[MACE-MPA-0 (machine-learned potential)] Mg4Pt2GaSn [P-6m2]: formation energy = -0.60 eV/atom
[SevenNet-l3i5+D3(BJ) (machine-learned potential)] C3H5As3O8 [Cmc21]: formation energy = -0.55 eV/atom
[SevenNet-0 (machine-learned potential)] Zn3InBiSe6 [R3]: formation energy = -0.56 eV/atom
[r2SCAN] CuCdHgGaTe4 [I-4]: formation energy = -0.35 eV/atom
[r²SCAN+rVV10] WRu4Ag3 [I4/mmm]: formation energy = 0.55 eV/atom
[BEEF-vdW] BaBi2 [P21/m]: formation energy = -0.66 eV/atom
[HSE06] Ti5Au [P4/mmm]: formation energy = -0.12 eV/atom
[MS-B86bl] MoIr5Si4 [P4/mmm]: formation energy = -0.38 eV/atom
[r²SCAN-L] Zn2SnMg2Se5 [I4mm] (remark: doubtful: it includes the strain energy of another functional's geometry): formation energy = -0.77 eV/atom
[LDA] Mg6TiO8 [Fm-3m] (remark: doubtful: it includes the strain energy of another functional's geometry): formation energy = -3.10 eV/atom
[r2SCAN] PtNi6AgAl8 [Cmmm] (remark: doubtful: it includes the strain energy of another functional's geometry): formation energy = -0.65 eV/atom
[MS-B86bl] MgGe2 [I4/mmm]: formation energy = 0.02 eV/atom
[LDA] Ba3V2O7 [I4/mmm], FM (remark: doubtful: it includes the strain energy of another functional's geometry): formation energy = -3.20 eV/atom
[HSE06] AgInGeSe4 [I-4]: formation energy = -0.46 eV/atom
[r2SCAN] SrAuSn3 [I4mm]: formation energy = -0.45 eV/atom
[r2SCAN] NbRhNi2 [P4/mmm]: formation energy = -0.37 eV/atom
[rMS-RPBEl] Zr2Si [P-62m] (remark: doubtful: it includes the strain energy of another functional's geometry): formation energy = -0.73 eV/atom; vs experimental value: Zr2Si (I4/mcm): formation enthalpy = -210 kJ/mol (298 K)
[SevenNet-l3i5 (machine-learned potential)] LaGa2 [Fd-3m]: formation energy = -0.62 eV/atom; vs experimental value: LaGa2 (P6/mmm): formation enthalpy = -207.6 kJ/mol, or -0.7172 eV/atom (298 K, direct synthesis calorimetry)
[BLYP] Ge4Sn2S3Se3 [Cm] (remark: doubtful: it includes the strain energy of another functional's geometry): formation energy = -0.26 eV/atom
[PET-OMAD-S+D3(BJ) (machine-learned potential)] WMo2S2Te4 [P3m1]: formation energy = -0.43 eV/atom
[SevenNet-0 (machine-learned potential)] Co2Cu5Ni5 [C2/m]: formation energy = 0.06 eV/atom
[r2SCAN] iron distannide [Fddd], FM (remark: doubtful: it includes the strain energy of another functional's geometry): formation energy = 0.18 eV/atom
[r²SCAN+rVV10] CrRhPd6 [P4/mmm] (remark: doubtful: it includes the strain energy of another functional's geometry): formation energy = -0.03 eV/atom
[r²SCAN-L] Hf2RuPdP2 [Ama2] (remark: doubtful: it includes the strain energy of another functional's geometry): formation energy = -0.75 eV/atom